First-principles data

According to HSE06, ZrSi2 (Cmcm) has a unit cell dimension a of 3.699 Å, a b lattice parameter of 14.673 Å and a c-axis lattice parameter of 3.653 Å. In the lab, it shows a = 3.698, b = 14.761, c = 3.665 Å (X-ray powder diffraction, on the paper's own axes). According to OFR2, CuSCN (Pbca) has a unit cell dimension a of 6.523 Å, a b lattice parameter of 10.942 Å and a c-axis lattice parameter of 7.112 Å. In the lab, it shows a = 6.662, b = 10.994, c = 7.224 Å (diffraction, on the paper's own axes). At the r2SCANh level, V2C (Pbcn) shows a unit cell dimension a of 4.464 Å, a b lattice parameter of 5.766 Å and a c-axis lattice parameter of 4.963 Å. In experiments on it, a = 4.57, b = 5.742, c = 5.026 Å (diffraction, on the paper's own axes). According to rev-vdW-DF2, Ni2SiO4 spinel has a unit cell dimension a of 8.079 Å. In experiments on Ni2SiO4 (Fd-3m), a = 8.044 Å (296 K, diffraction). According to OFR2, cubic Si3N4 has a unit cell dimension a of 7.762 Å. As measured, it has a = 7.8 Å (γ, powder, X-ray diffraction). According to BEEF-vdW, beta-K2SO4 has a unit cell dimension a of 7.661 Å, a b lattice parameter of 5.907 Å and a c-axis lattice parameter of 10.321 Å. Measurements on it find a = 7.422, b = 5.723, c = 9.998 Å (15 K, diffraction, on the paper's own axes). According to r2SCANh, VMoO5 (P4/n) has a unit cell dimension a of 6.583 Å and a c-axis lattice parameter of 4.335 Å. Experiment gives VMoO5 (P4/n) a = 6.608, c = 4.265 Å. According to r2SCANh, GdB6 (Pm-3m) has a unit cell dimension a of 4.095 Å. When GdB6 (Pm-3m) is measured, a = 4.108 Å (cubic, CsCl type).